DFT results

compound	symmetry	case	method	remark	result	lab value
CdPb3S3Se	R3m	-	PBEsol	-	volume 24.7 Å^3/atom	-
strontium zirconium titanium oxide (Sr<sub>2</sub>ZrTiO<sub>6</sub>)	Pm, no. 6	-	PBEsol+DMFT	-	computed E<sub>gap</sub> 5.09 eV	-
AgCuCdSnSeS<sub>3</sub>	P1, no. 1	under biaxial strain of +3% in the (010) plane	r2SCAN+D3(BJ)-ATM	-	computed smallest direct gap 0.198 eV	-
tin lead silicide (Sn<sub>2</sub>PbSi)	P3m1, no. 156	under an applied pressure of 1.5 GPa	r²SCAN	-	unit cell dimension a 4.441 Å; length of lattice vector c 14.77 Å; density ρ 6.221 g/cm^3; mean nearest-neighbour distance 2.659 Å; shortest Pb–neighbor distance in the first coordination shell 2.707 Å; d<sub>max</sub> from Pb to its first coordination shell 2.877 Å	-
ZnCdAs<sub>2</sub>O<sub>7</sub>	Cc, no. 9	-	PBEsol	-	volume 12.8 Å^3/atom	-
Sr-Mg-Ag compound SrMg<sub>2</sub>Ag<sub>4</sub>	I4/mmm, no. 139	-	PET-OMAD-S (machine-learned potential)	-	volume 20.6 Å^3/atom	-
Hf<sub>2</sub>PtS<sub>4</sub>Se<sub>2</sub>	C2/m, no. 12	-	PET-MAD-S 1.6+D3(BJ) (machine-learned potential)	-	Hill shear modulus 18.03 GPa; E<sub>VRH</sub> 45.78 GPa; Poisson's ratio (Hill) 0.269	-
yttrium silver selenide (YAgSe<sub>2</sub>)	P-3m1, no. 164	-	LDA	-	volume 22.1 Å^3/atom	-
NaFeO<sub>6</sub>I	P312, no. 149	-	r²SCAN	-	lowest zone-center optical phonon frequency (negative if imaginary) 155.1 cm⁻¹	-
potassium sodium phosphide (KNa<sub>2</sub>P)	Pmmn, no. 59	-	PBEsol	without LO-TO splitting	highest Γ-point phonon frequency 230 cm⁻¹	-
B19 TiAu	Pmma, no. 51	under biaxial strain of +1.5% in the (001) plane	r²SCAN	-	unit cell dimension a 4.676 Å; lattice parameter b 3.006 Å; length of lattice vector c 4.875 Å; density ρ 11.87 g/cm^3; mean nearest-neighbour distance 2.842 Å; shortest Au–neighbor distance in the first coordination shell 2.842 Å	TiAu (orthorhombic Pmma): a = 4.622, b = 2.914, c = 4.897 Å (5 K, neutron powder diffraction, on the paper's own axes)
Rb3LiI8	Cm	-	r²SCAN	doubtful	harmonic mean of the directional hole effective masses 0.912 m₀	-